DFT results

Task: estimate the a Pourbaix diagram (r²SCAN, with tabulated energies of ions and oxides) result for Bi4 Nd4 O6 Sr2 Te1 Y2 in I4mm, no. 107 (pH: 7).
Answer: ΔG_pbx (pH 7, 1.23 V) 2.21 eV per atom, mole fraction of constituent elements other than O and H leached or evolved as gas at 1.23 V, pH 7 62 % and volume ratio of oxygen-containing solid products to the parent phase at pH 7 and 1.23 V 0.4

Q: What does a Pourbaix diagram (r²SCAN, with tabulated energies of ions and oxides) give for Cu1 Li4 Si2 Zn1 in P-4m2, no. 115 (pH: 7)?
A: The ΔG_pbx (pH 7, 1.23 V) is 4.66 eV per atom, the mole fraction of constituent elements other than O and H leached or evolved as gas at 1.23 V, pH 7 is 88 % and the volume ratio of oxygen-containing solid products to the parent phase at pH 7 and 1.23 V is 0.2.